| Crystal | Space group | Case | Functional | Remark | Result | observed |
|---|---|---|---|---|---|---|
| RbLuSe2 | R-3m, rhombohedral | strained +6.75% in shear between [11-20] and [1-100] | SevenNet-0 (machine-learned potential) | without LO-TO splitting | ω_max(Γ) 160 cm⁻¹ | - |
| Sc2Se2Te | - | freestanding sheet | PET-OMat-S (machine-learned potential) | - | in-plane ⟨Y_2D⟩ 71.94 N/m | - |
| ScInN2 | R-3m, rhombohedral | +3.6% (0001) biaxial strain | PET-OMat-S (machine-learned potential) | without LO-TO splitting | ω_max(Γ) 511 cm⁻¹ | - |
| WTi3Se5TeS2 | P3m1, trigonal | strained +3% in shear between [1-100] and [0001] | rVV10 | - | mean nearest-neighbour distance 2.559 Å; minimum distance from Ti to its nearest neighbors 2.401 Å; maximum distance from Ti to its first-shell neighbors 2.594 Å | - |
| cubic BaZrO3 | Pm-3m | - | HSE06@PBE | - | calculated energy gap 4.98 eV | band gap = 5.02 eV (powder, diffuse reflectance) |
| hexagonal Y2O3 | P-3m1, trigonal | -1% (10-10) biaxial strain | CHGNet 0.3.0 (machine-learned potential) | - | energy relative to the unstrained structure 0.532 meV atom⁻¹; avg. in-plane stress (+ = tension) -0.686 GPa | - |
| MgCd2ZnS4 | P3m1 | -3.6% uniaxial strain along [11-20], other dimensions held | DFT-PBEsol | - | softest optical mode frequency at q = 0 (negative if unstable) 32.35 cm⁻¹; ε_∞ (isotropic average) 5.602; isotropically averaged refractive index n(λ → ∞) 2.367 | - |
| TaPtSe4 | C2/c, monoclinic | - | optB88-vdW | - | DOS near E_F (about ±0.4 eV) 0.502 states/eV per atom | - |
| MnGa4 | Im-3m, cubic | +1.2% (001) biaxial strain | PET-OMat-S (machine-learned potential) | - | mean atomic volume 17.9 Å3/atom | - |
| corderoite (Hg3S2Cl2) | I2_13, cubic | at a pressure of 1 GPa | PET-OMAD-S (machine-learned potential) | - | mean atomic volume 24.8 Å3/atom | Hg3S2Cl2 (I213) at ambient pressure: volume = 25.60 Å³/atom (diffraction) |
| GeSi3 | R3m, rhombohedral | -2% (0001) biaxial strain | DFT (r2SCAN) | - | calculated min. direct gap 1.705 eV | - |
| Ni3Sn2Bi2 | Cm, monoclinic | ε_[100] = +1%, uniaxial | PET-OMat-S (machine-learned potential) | - | mean atomic volume 19.8 Å3/atom | - |
| chalcopyrite CuGaSe2 | - | - | DFT (LDA) | doubtful: the gap is so narrow that the bands may be crossed or inverted | calculated min. direct gap 0.087 eV | band gap = 1.68 eV (chalcopyrite) |
| NbPBr | P3m1 | - | DFT (LDA) | - | mean atomic volume 19.4 Å3/atom | - |
| Ge2BiSb3Se8 | Cm, monoclinic | - | rev-vdW-DF2 | - | ρ 6.303 g/cc; mean nearest-neighbour distance 2.684 Å; a-axis lattice constant 25.76 Å; b-axis length 4.011 Å; c-axis length 6.911 Å; β (conventional cell) 94.50 ° | - |
| Li3BiS3 | R3c, rhombohedral | at a pressure of 20 GPa | DFT-PBEsol | - | a-axis lattice constant 9.753 Å; c-axis length 7.102 Å; ρ 5.551 g/cc; mean nearest-neighbour distance 2.333 Å; minimum distance from S to its nearest neighbors 2.293 Å; maximum distance from S to its first-shell neighbors 2.573 Å | - |
| K2NiF4-type Sr2RuO4 | - | - | DFT-PBE | - | DOS near E_F (about ±0.2 eV) 0.486 states/eV per atom; spin polarization P close to the Fermi level 10.84 %; maximum local spin moment 0.256 μB | - |
| Fe5Co6Pt | Pmmm, orthorhombic | - | DFT (LDA) | - | E_f 0.03 eV per atom | - |
| AuAlSe2 | P3m1 | - | PET-MAD-S 1.6 (machine-learned potential) | without LO-TO splitting | ω_max(Γ) 379 cm⁻¹ | - |
| InSb3S6 | R3m, rhombohedral | - | PBE+D3 | - | directionally averaged hole effective mass (harmonic mean) 0.733 m_0 | - |
| monoclinic ZrO2 | P2_1/c, monoclinic | (010) plane strained biaxially by -2.25%, remaining dimensions unchanged | rigid-ion Morse (force field) | - | energy relative to the unstrained structure 15.37 meV atom⁻¹; avg. in-plane stress (+ = tension) -9.957 GPa | - |
| HfTiO4 | Pmc2_1, orthorhombic | -0.75% (100) biaxial strain | AM05 | - | CBM effective mass 1.47 m_0 | - |
| HfSnS4 | P-4m2, tetragonal | - | DFT-PBE | doubtful | DOS near E_F (about ±0.2 eV) 0.101 states/eV per atom | - |
| LiOsO3 | R-3c, rhombohedral | +0.75% (0001) biaxial strain | DFT-PBE | - | ε_⊥ (normal to the (0001) plane) -0.871 % | - |
| half-Heusler TiNiSi | - | - | DFT-PBE | - | mean atomic volume 14.4 Å3/atom | TiNiSi (Pnma): volume = 13.19 Å³/atom (diffraction) |
| PbSnSeTe | P4/mmm | +1% uniaxial strain along [110] | PET-OMat-S (machine-learned potential) | - | mean atomic volume 32.1 Å3/atom | - |
| Mg4TiSnO8 | F-43m, cubic | - | DFT-PBEsol | - | elastic constant C44 93.59 GPa; Poisson's ratio (Hill) 0.291; polycrystalline P-wave velocity 7.769 km/s; transverse wave speed c_T in a polycrystalline solid 4.219 km/s; Debye temperature from elastic constants 632.0 K | - |
| gamma-AlH3 | - | ε_[100] = -1%, uniaxial | SevenNet-0 (machine-learned potential) | - | energy relative to the unstrained structure 0.161 meV atom⁻¹; tension-positive uniaxial stress -0.531 GPa | - |
| TiTaCo6 | P4/mmm, tetragonal | under uniaxial strain of +3.6% in the [100] direction, other dimensions fixed | SevenNet-l3i5 (machine-learned potential) | - | energy relative to the unstrained structure 10.77 meV atom⁻¹; tension-positive uniaxial stress 7.856 GPa | - |
| wolframite NiWO4 | - | ε_[001] = -1.5%, uniaxial | PET-OMat-S (machine-learned potential) | - | energy relative to the unstrained structure 1.751 meV atom⁻¹; tension-positive uniaxial stress -3.322 GPa | - |
| Na2FeCdAs2 | P-4m2, tetragonal | ferromagnetic (100) planes stacked antiferromagnetically | DFT-PBEsol | - | maximum local spin moment 2.844 μB; relative energy vs. the run started from ferromagnetic order -3.43 meV per Fe atom | - |
| Zr2SiN4 | Cc, monoclinic | - | SevenNet-0 (machine-learned potential) | without LO-TO splitting | ω_max(Γ) 830 cm⁻¹ | - |